DFT results

At the r²SCAN level, monoclinic Ta2CaO6 (space group C2/m) shows a static dielectric constant of 12.8. Measurements on Ta2CaO6 (phase not stated) find a static permittivity of 21.2 (ceramic, microwave frequency). At the PBEsol+U level, cubic SnZn6O8 (space group Fm-3m) shows a static dielectric constant of 21.1. At the PBEsol level, orthorhombic ordered In0.5Ga0.5S (space group Pmn21) shows a static dielectric constant of 16.6. According to PBEsol, tetragonal Cs2SeI4 (space group I4/mmm) (under biaxial strain of -2.4% in the (001) plane) has a static dielectric constant of 7.6. At the PBEsol level, BeZn3Se2Te2 (space group Pmm2) (at 3 GPa) shows a static dielectric constant of 10.1. At the r²SCAN level, Si7Ge5P16 (space group P1) (remark: doubtful) shows a static dielectric constant of 15.3. According to PBEsol, scheelite-type VScO4 ((110) plane strained biaxially by +2%, remaining dimensions unchanged) has a static dielectric constant of 26.7. According to PBEsol, Ga4CO4 (space group Cmc21) has a static dielectric constant of 7.8. According to PBEsol, K2SrZn2S4 (space group C2/m) has a static dielectric constant of 9.9. According to r²SCAN, NaAgCaSnS4 (space group I-4) has a static dielectric constant of 7.1. At the PBEsol level, tetragonal Zn2AsBr (space group I-42d) (at the lattice parameters of Zn2PBr) shows a static dielectric constant of 11.8. At the r²SCAN level, α-quartz GeO2 (space group P3121) (-1.5% biaxial strain in the (0001) plane) shows a static dielectric constant of 6.0. Measurements on unstrained GeO2 (P42/mnm) find a static permittivity of 14.5 (single crystal, in the basal plane, infrared reflectance).